DFT results

r2SCAN+rVV10 with HSE06 band edges predicts that Fd-3m ZnAl2O4(110) on Fd-3m ZnGa2O4(110) has a valence band offset Ev(ZnAl₂O₄) − Ev(ZnGa₂O₄) of 0.130 eV and a conduction band offset Ec(ZnAl₂O₄) − Ec(ZnGa₂O₄) of 1.75 eV. r2SCAN+rVV10 with HSE06 band edges gives LaCrO₃(001) grown on rhombohedral LaAlO₃(10-14) a valence band offset Ev(LaCrO₃) − Ev(LaAlO₃) of 0.865 eV and a conduction band offset Ec(LaCrO₃) − Ec(LaAlO₃) of 0.0283 eV. an estimate of the branch point (r2SCAN+rVV10) gives cadmium diarsenide [I4₁22] a branch-point energy relative to the valence band maximum of 0.35 eV. r²SCAN predicts that the (110) surface of zinc-blende GaAs [F-43m] has a valence band maximum below the vacuum level of 5.15 eV. In the lab, it shows an ionisation energy of 5.49 eV ((110) face, photothreshold). r2SCAN+rVV10 predicts that MgSiN₂(100) with an Al(111) overlayer has a closest atomic contact across the interface of 1.89 Å and an interfacial dipole of 0.649 eV. r²SCAN gives lutetium borate [P6₃/m] a V/N of 10.2 Å³ per atom. In experiments on LuBO3 (R-3c), the volume is 11.31 Å³/atom (diffraction). r²SCAN predicts that the Re/AlGaAs₂(001) contact has an interfacial energy of 1.60 J/m^2. r2SCAN+rVV10 predicts that Na₂Te(110) with a hexagonal NbN(10-10) overlayer has a closest atomic contact across the interface of 2.13 Å and an interfacial dipole of 2.15 eV. an optimally tuned hybrid (PBE-based) predicts that NH₄NaLi₂Lu₃Be₂F₁₇ [R3] has a tuned percentage of short-range HF exchange of 45.5 % and a mean-square spread of the Wannier orbital chosen for optimal tuning of 0.58 Å². r²SCAN predicts that the (041) facet of Hf₃P [Cmcm] has a WF of 3.86 eV. r2SCAN+rVV10 gives AlTaO₄(001) with a RuO₂(101) overlayer, fit 2 (remark: this method failed a lab check: work of separation) a work of separation of 2.77 J/m^2. r²SCAN predicts that the HfB₂/BeTe(001) contact has an interfacial energy of 1.87 J/m^2.